First-principles data

formula  symmetry  case  experiment  functional  result
MgPbZnSe$_3$  P3m1, no. 156  -  -  SCAN  V/N 28.3 Å³ per atom
GaSb3N3As  P3m1  -  -  PET-OMAD-S (machine-learned potential)  enthalpy of formation 0.31 eV atom⁻¹
MgAgTe$_2$  Amm2, no. 38  -  -  DFT-LDA  enthalpy of formation -0.37 eV atom⁻¹
MgLuPdAg  F-43m, no. 216  -  -  DFT (PBEsol)  enthalpy of formation -0.53 eV atom⁻¹
CsLiHgF6  P3m1  -  -  HSE06 hybrid DFT  lowest q = 0 optical phonon frequency ν$_{opt}$ (minus sign if imaginary) -580.8 cm-1
MnGa$_2$S$_4$  I-4, no. 82  under biaxial strain of -3% in the (001) plane  -  HSE06 hybrid DFT  out-of-plane strain ε$_⊥$ for the (001) orientation 3.202 %
rhombohedral KNbO$_3$  -  uniaxial strain ∥ [11-20]: +3%  unstrained KNbO3 (P4mm): volume 12.98 Å³/atom (diffraction)  DFT (PBEsol)  V/N 13.1 Å³ per atom
B$_4$PAsSb$_2$  Amm2, no. 38  under biaxial strain of -0.75% in the (010) plane  -  HSE06 hybrid DFT  calculated smallest valence-to-conduction band gap at the same k-point 1.258 eV